| Compound | Space group | System | Theory | Remark | Result | expt. |
|---|---|---|---|---|---|---|
| MgWN2 | P63mc | - | DFT-HSE06 | without LO-TO splitting | top zone-centre optical mode 905 1/cm | - |
| NiSn | P6/mmm | - | DFT-HSE06 | - | calculated energy band gap 0.0 eV | - |
| ordered Ba2In0.5Ga2.5Si | Imm2 | - | DFT-PBEsol | - | ΔHf -0.5 eV/atom | - |
| ordered Pd4Te0.5S0.5 | P-4 | -0.8% biaxial strain in the (001) plane | DFT-r2SCAN | - | lattice parameter a 5.251 Å; length of lattice vector c 5.790 Å; mass per unit volume 10.52 g/cm^3; average nearest-neighbor distance ⟨dNN⟩ 2.425 Å; smallest first-neighbour distance of sulfur 2.389 Å; maximum first-shell bond length around sulfur 2.437 Å | - |
| IrCu2Al | P2/m | - | DFT-r2SCAN | - | average distance from the Ir site to its 12 nearest neighbors 2.643 Å | - |
| ordered Mg2.5Cd0.5Pt2Au | I4/mmm | - | HSEsol | - | calculated energy band gap 0.0 eV | - |
| MgPb2SSe2 | P-3m1 | - | optB88-vdW | - | effective mass of electrons 0.27 mₑ | - |
| BaAl4Ge2Si | P4/mmm | - | DFT-PBEsol | - | ρ(300 K) 27 μΩ·cm | - |
| ordered In2S2Te0.5Se0.5 | C2/m | - | DFT-r2SCAN | - | effective mass of electrons 0.62 mₑ | - |
| wolframite InTaO4 | P2/c | - | DFT-HSE06 | - | average volume per atom 12 Å³/atom | volume = 11.98 Å³/atom (diffraction) |
| CaHfPt2Al | I-4m2 | - | r²SCAN+SOC | doubtful: it includes the strain energy of another functional's geometry | ΔHf -1.0 eV/atom | - |
| Zr2Zn3Ga | Pmm2 | - | SevenNet-0 (machine-learned potential) | - | softest optical mode frequency at q = 0 (negative if unstable) 69.26 1/cm | - |